{"formula": "TaW2Al6 intermetallic", "sg": "C222", "xc": "LDA", "mean density of states in a window of roughly ±0.2 eV centred on E_F [states/eV per atom]": 0.723}
{"formula": "AlW4 intermetallic", "sg": "I4/m", "xc": "HISS", "mean density of states in a window of roughly ±0.2 eV centred on E_F [states/eV per atom]": 0.324}
{"formula": "MgCePt2P2", "sg": "P-3m1", "xc": "PBEsol", "mean density of states in a window of roughly ±0.2 eV centred on E_F [states/eV per atom]": 1.541}
{"formula": "Ba2MnSeO6", "sg": "P4/mmm", "case": "at the lattice parameters of Ba2MnTeO6", "xc": "r2SCAN", "mean density of states in a window of roughly ±0.2 eV centred on E_F [states/eV per atom]": 0.115, "spin polarization near E_F [%]": 19.97, "highest spin moment of any atom [μB]": 3.519}
{"formula": "SnGeTe3", "sg": "P-31m", "case": "biaxial ε_∥ = -1%, (0001) plane", "xc": "LDA+SOC", "mean density of states in a window of roughly ±0.2 eV centred on E_F [states/eV per atom]": 0.389}
{"formula": "TiRuFeAl", "sg": "F-43m", "xc": "SCAN+rVV10", "mean density of states in a window of roughly ±0.2 eV centred on E_F [states/eV per atom]": 0.814, "avg. Fermi velocity v_F [10⁵ m/s]": 2.539, "spin polarization near E_F [%]": -73.23, "highest spin moment of any atom [μB]": 1.140}
{"formula": "RuAl2 intermetallic", "sg": "Fm-3m", "xc": "SCAN", "mean density of states in a window of roughly ±0.2 eV centred on E_F [states/eV per atom]": 0.385, "avg. Fermi velocity v_F [10⁵ m/s]": 8.080}
{"formula": "Sn4Ge3Si3", "sg": "Imm2", "case": "-3% biaxial strain in the (001) plane", "xc": "r2SCAN", "mean density of states in a window of roughly ±0.2 eV centred on E_F [states/eV per atom]": 0.053, "E(ε) − E(0) [meV/atom]": 18.19, "average of the two in-plane principal stresses (tension taken as positive) [GPa]": -3.694}
{"formula": "iron cobalt silicide FeCo2Si", "sg": "P4/mmm", "xc": "PBEsol", "mean density of states in a window of roughly ±0.2 eV centred on E_F [states/eV per atom]": 0.793, "avg. Fermi velocity v_F [10⁵ m/s]": 2.595, "spin polarization near E_F [%]": -53.44, "modulus of rigidity (Hill average) [GPa]": 93.32, "E_Hill [GPa]": 246.4, "elastic constant C11 [GPa]": 378.7}
{"formula": "AsSb5", "sg": "Cm", "case": "biaxial ε_∥ = -2.4%, (001) plane", "xc": "r²SCAN+D3(BJ)", "mean density of states in a window of roughly ±0.2 eV centred on E_F [states/eV per atom]": 0.078, "E(ε) − E(0) [meV/atom]": 5.656, "average of the two in-plane principal stresses (tension taken as positive) [GPa]": -1.205}
{"formula": "barium lead tantalum oxide BaPbTa2O6", "sg": "P4/mmm", "case": "biaxial ε_∥ = -1%, (001) plane", "xc": "WC", "mean density of states in a window of roughly ±0.2 eV centred on E_F [states/eV per atom]": 0.333}
{"formula": "VRuFeIn intermetallic", "sg": "F-43m", "case": "at the lattice parameters of TaRuFeIn", "xc": "r2SCAN", "remark": "doubtful: the cells may be in different spin or electronic states, so their differences needn't come from the stated change", "mean density of states in a window of roughly ±0.2 eV centred on E_F [states/eV per atom]": 0.901, "modulus of rigidity (Hill average) [GPa]": 29.89, "E_Hill [GPa]": 83.74, "elastic constant C11 [GPa]": 150.4, "elastic constant C12 [GPa]": 136.0, "elastic constant C44 [GPa]": 68.91}
{"formula": "A15 V3Si", "case": "+1.5% [111] uniaxial strain", "xc": "vdW-DF2", "mean density of states in a window of roughly ±0.2 eV centred on E_F [states/eV per atom]": 1.611, "E(ε) − E(0) [meV/atom]": 1.009, "stress along the uniaxial loading direction (positive for tension) [GPa]": 2.031}
{"formula": "Fe3Pt intermetallic", "sg": "Pm-3n", "case": "collinear up-up-down state", "xc": "LDA", "mean density of states in a window of roughly ±0.2 eV centred on E_F [states/eV per atom]": 1.274, "spin polarization near E_F [%]": 2.40, "highest spin moment of any atom [μB]": 2.521, "ΔE vs. the FM-start solution [meV per Fe atom]": 127.1, "experiment": "Fe3Pt (Pm-3m): ordered moment 2.7 μB (for Fe)"}
{"formula": "PtSeTe", "sg": "P3m1", "xc": "MN15-L", "mean density of states in a window of roughly ±0.2 eV centred on E_F [states/eV per atom]": 0.441}
{"formula": "Y2C electride", "sg": "R-3m", "case": "+3.38% shear strain between [11-20] and [0001]", "xc": "mBEEF", "mean density of states in a window of roughly ±0.2 eV centred on E_F [states/eV per atom]": 0.695, "avg. Fermi velocity v_F [10⁵ m/s]": 2.132}